Computed values

In experiments on TiN (Fm-3m), the work function is 3.74 eV. rock salt TiN(110) surface (13.4 Å thick film) was studied in PBE, where its work function Φ equals 3.1 eV.
Within PBEsol, orthorhombic PdSi(010) surface (8.6 Å thick film) is found to have a mean nearest-neighbour (NN) spacing of 2.386 Å, a film thickness t from the outermost nuclear positions of 6.662 Å and a smallest interatomic separation of 2.350 Å.
HfSnO4(100) surface [Cmmm, orthorhombic] (10.1 Å thick film) was studied in r²SCAN, where its γ_surf equals 1.3 J/m^2.
CrTiCN(110) surface [P4/mmm, tetragonal] (4.2 Å thick film) was studied in LDA (remark: doubtful), where its mean nearest-neighbour (NN) spacing equals 1.951 Å, its film thickness t from the outermost nuclear positions equals 2.106 Å and its smallest interatomic separation equals 1.870 Å.
Cr replacing Mo (site 3 of 3) in WMo3S8 [Pmm2, orthorhombic] (16.7% Cr-doped) was studied in PBE+D3(BJ) (remark: doubtful), where its lattice parameter a equals 3.137 Å, its unit-cell edge length b equals 12.08 Å, its lattice constant c equals 5.433 Å, its mean distance between the dopant and its 6 nearest neighbours equals 2.320 Å and its volume change per atom equals -1.113 %.
The (100) surface of Zn3SSe2 [Cmc21] (5.9 Å film) was studied in rSCAN, where its ionisation energy equals 6.4 eV.
Within LDA, InGa2Al2As5(11-20) surface [R3m, rhombohedral] (4.0 Å thick film) is found to have an ionisation energy of 5.5 eV.
Within PET-OMAD-S+D3(BJ) (machine-learned potential), Hf2TiSnS8 [P2/m] is found to have an E_f of -1.3 eV/atom.
Within RPBE, Zn substituting for Al in AlGaAs2 [P4/mmm] (1 in 8) (remark: doubtful: it includes the strain energy of another functional's geometry) is found to have a substitution energy E_sub of 0.5 eV.
SnGeSSe [R3m, rhombohedral] was studied in HSE06@PBE, where its computed direct gap Eg,dir equals 0.288 eV.
Within RPBE, Si replacing N (site 5 of 6) in ScAl5N6 [Cm, monoclinic] (1 out of 18) (remark: doubtful: it includes the strain energy of another functional's geometry) is found to have a substitution energy E_sub of 6.5 eV.
Within PBE+D3(BJ), Cl substituting for S (site 2 of 3) in Sb2STe2 [P3m1] (1 in 9) is found to have a computed highest occupied to lowest unoccupied eigenvalue gap of 0.000 eV.
MgCdSSe(11-20) surface [R3m, rhombohedral] (6.2 Å thick film) was studied in PBE+D4, where its conduction band minimum below the vacuum level equals 3.7 eV.
In the lab, bulk MgSiN2 (wurtzite-type superstructure, orthorhombic, Pna21) shows a band gap of 5.6 eV (powder, X-ray absorption and emission spectroscopy). orthorhombic MgSiN2(010) surface [Pna21, orthorhombic] (6.5 Å thick film) was studied in HSE06@PBE, where its computed band gap equals 4.0 eV.
Within rigid-ion Morse (force field), Sn3SiO8 [P2/m, monoclinic] is found to have a mean atomic volume of 11 Å³/atom.
Within PBEsol, Al replacing C in calcite CaCO3 (25% Al-doped) is found to have a computed maximum gap around the Fermi energy of 4.021 eV and a computed highest occupied to lowest unoccupied eigenvalue gap of 0.000 eV.
CoFe [P-6m2, hexagonal] was studied in PBE (remark: not the ground state), where its E_f equals 0.1 eV/atom.
Within PBE, N replacing O (site 1 of 4) in Ba2LaAg3O7 [Pmmm, orthorhombic] (14.3% N-doped) is found to have a mean density of states in a window of roughly ±0.4 eV centred on EF of 0.444 states/eV per atom.
Within HSE06, Ti replacing Sb in a sheet of Bi4Sb2Te9 (1 out of 4) (remark: doubtful) is found to have an ionisation energy of 5.3 eV.
The neutral S vacancy in NbWS2Se2 [P-6m2, hexagonal] (pure-element reservoirs, 24-atom supercell) was studied in MACE-MPA-0 (machine-learned potential) (remark: doubtful: it includes the strain energy of another functional's geometry), where its defect formation energy equals 3.0 eV.
Experiment gives WO3 (P4/ncc) a volume of 13.74 Å³/atom (diffraction). tetragonal WO3 [P4/ncc, tetragonal] was studied in PBEsol, where its mean atomic volume equals 14 Å³/atom.
The (001) surface of Ta4N5 [I4/m] (4.3 Å film) was studied in PBEsol (remark: doubtful), where its mean density of states in a window of roughly ±0.2 eV centred on EF equals 0.145 states/eV per atom.
Within PBEsol, Li4NCl(11-20) surface [R-3m, rhombohedral] (3.6 Å thick film) is found to have a γ_surf of 0.4 J/m^2.
AlIn3P2As2 [P1] was studied in r²SCAN, where its mean atomic volume equals 26 Å³/atom.